{"formula": "TaAl", "sg": "Pm-3m", "xc": "hybrid DFT (HSE06)", "heat of formation [eV atom⁻¹]": 0.1, "observed": "TaAl (phase not stated): formation enthalpy -19.2 kcal/mol, or -0.416 eV/atom (298 K)"}
{"formula": "indium antimonide (InSb)", "sg": "P-6m2", "xc": "rev-vdW-DF2", "V/N [Å^3/atom]": 28, "observed": "InSb (F-43m): volume 33.85 Å³/atom (diffraction)"}
{"formula": "LaAg3Sb2", "sg": "P-3m1", "case": "+1.12% shear deformation between [1-100] and [11-20]", "xc": "SOGGA", "E_strain [meV/atom]": 0.370, "shear stress [GPa]": 0.491}
{"formula": "Ti2WAl2", "sg": "C2/m", "case": "at 10 GPa", "xc": "HSEsol", "D(E) averaged from about 0.2 eV below to about 0.2 eV above EF [states/eV per atom]": 0.457}
{"formula": "RbLiGeF6", "sg": "P312", "xc": "DFT (r2SCAN)", "median of the optical transition energies [eV]": 16.89}
{"formula": "CaPdPO6", "sg": "P312", "case": "(0001)-plane biaxial strain: -2.4%", "xc": "PET-OMat-S (machine-learned potential)", "E_strain [meV/atom]": 14.03, "average in-plane normal stress (+ tensile, − compressive) [GPa]": -8.140}
{"formula": "TiPtPb", "sg": "F-43m", "case": "in the HfPtPb lattice", "xc": "vdW-DF3-opt2", "calculated bandgap energy [eV]": 0.7}
{"formula": "Co2CuIn2", "sg": "I4/mmm", "xc": "PBEsol+SOC", "calculated bandgap energy [eV]": 0.0}